DFT results

LaLuO3 (Pmn21) by AM05 (remark: doubtful: it includes the strain energy of another functional's geometry) -> energy of mixing from La2O3 and Lu2O3 in the Pnma structure 52.81 meV/atom
AgNa2LaI6 (#146) by PBEsol -> static dielectric constant 9.9
SrTiO3 (R-3), -1.5% biaxial strain in the (10-10) plane by HSE06 -> calculated band gap 5.35 eV; vs observed: unstrained SrTiO3 (Pm-3m): band gap 3.2 eV (powder, photoelectrochemical photocurrent spectrum)
Mo6RuAlC4 (#187) by PET-MAD-S 1.6 (machine-learned potential) -> volume 12.1 Å³/atom
karelianite (divanadium trioxide), (10-10)-plane biaxial strain: -3.6% by HSEsol -> volume 9.5 Å³/atom; vs observed: unstrained V2O3 (R-3c): volume 9.88 Å³/atom (diffraction)
ordered Al0.2Ga0.8Sb0.4As0.6 (#8) by r2SCAN -> volume 25.1 Å³/atom
GaCoF6 (#148) by LDA -> density of states within about 0.2 eV of the Fermi level 0.920 states/eV per atom, spin polarisation near the Fermi level -99.93 %, largest spin moment on one atom 3.084 μB
NaNbS2 (#187) by r2SCAN -> volume 17.9 Å³/atom; vs observed: NaNbS2 (P63/mmc): volume 17.81 Å³/atom (diffraction)
VMo5 (Cmmm) by r2SCAN+rVV10 -> volume 15.1 Å³/atom
Si4CGe3 (P3m1) by HISS -> density of states within about 0.2 eV of the Fermi level 0.042 states/eV per atom
La5LuBi2O6 (#8) by r2SCAN -> volume 21.8 Å³/atom
PdNiAgIn2 (P3m1), at 4 GPa by r2SCAN -> density of states within about 0.2 eV of the Fermi level 0.506 states/eV per atom, Drude plasma energy (mean over directions) 6.543 eV, Drude plasma energy (in the basal plane) 6.795 eV, Drude plasma energy (along c) 6.007 eV, resistivity times mean free path, ρλ (mean over directions) 9.002 10⁻¹⁶ Ω m², resistivity times mean free path, ρλ (in the basal plane) 8.802 10⁻¹⁶ Ω m²
TiTaNb2 (Pmmm) by HSE06 -> formation energy 0.07 eV/atom
VCr2 (Fd-3m), on the lattice of NbCr2 by r2SCAN -> net magnetic moment 0.12 μB/atom
Pb4At5I3 (#8) by r2SCAN+rVV10 -> mean distance from At to its 3 nearest neighbours 3.308 Å, mean distance from I to its 3 nearest neighbours 3.245 Å
K2HSeI (#11) by HSE06 -> calculated band gap 4.13 eV
BaGa2As2O7 (R32) by PBEsol -> formation energy -1.89 eV/atom
Zr2LiAu (P4/mmm), on the lattice of Zr2PdAu by MS-PBEl -> density of states within about 0.2 eV of the Fermi level 0.992 states/eV per atom, mean Fermi velocity 3.726 10⁵ m/s
ordered LaCo2Sb1.5As0.5 (#38) by SevenNet-0 (machine-learned potential) -> shear modulus (Hill average) 22.26 GPa, Young's modulus (Hill average) 60.83 GPa, highest zone-centre vibration of the computed cell 272.9 cm⁻¹, energy of mixing from LaCo2As2 and LaCo2Sb2 in the I4/mmm structure -17.32 meV/atom, Poisson's ratio (Hill average) 0.366, longitudinal speed of sound in a polycrystal 3.639 km/s
L21 TiCu2Al, (001)-plane biaxial strain: +0.8% by PET-OMat-S (machine-learned potential) -> lowest optical phonon at the zone centre (negative if imaginary) 138.9 cm⁻¹
CsKS (P42/mmc) by r2SCAN -> formation energy -1.20 eV/atom
ScAlO3 (scandium orthoaluminate) (#148), at the lattice parameters of GaAlO3 by HSE06+BSE -> binding energy of the lowest direct exciton 0.903 eV, energy of the lowest bright exciton 5.847 eV, refractive index at 589 nm with excitons 2.033
Li6BiSb (#59), 2/2 superlattice by PET-MAD-S 1.6 (machine-learned potential) -> bulk modulus 30 GPa
AgGa3As2Se2 (#115), (110)-plane biaxial strain: -1.2% by PET-MAD-S 1.6+D3(BJ) (machine-learned potential) -> energy relative to the unstrained cell 1.777 meV/atom, mean in-plane stress, positive in tension -1.017 GPa
Ba2Hf3S8 (#12) by LDA (remark: doubtful) -> mean electron effective mass 0.64 m_e
PbAg2S2 (P-3m1) by PET-MAD-S 1.6 (machine-learned potential) -> elastic constant C44 18.45 GPa, Poisson's ratio (Hill average) 0.380, longitudinal speed of sound in a polycrystal 3.353 km/s, transverse speed of sound in a polycrystal 1.475 km/s, elastic Debye temperature 175.7 K
cubic boron monoarsenide (#216), sheared by +5.4% between the [110] and [001] axes by r2SCAN -> mean distance to the nearest neighbour 2.039 Å, shortest distance from As to its first shell of neighbours 2.039 Å, longest distance from As to its first shell of neighbours 2.110 Å
ordered BeMgSe0.5Te1.5 (#160) by r2SCAN (remark: without LO-TO splitting) -> highest zone-center phonon frequency 512 cm-1
GaBAsSb (#25), under an applied pressure of 6 GPa by HSE12s -> calculated band gap 0.00 eV
Cs2LiAlCl6 (Fm-3m), at 1 GPa by r2SCAN+D4 -> static dielectric constant 12.1
BaPtAl2 (#160) by r2SCAN -> phonon-limited resistivity at 300 K 65.1 μΩ cm
CsKPdI2Cl2 (P2/m) by HISS -> bulk modulus 10 GPa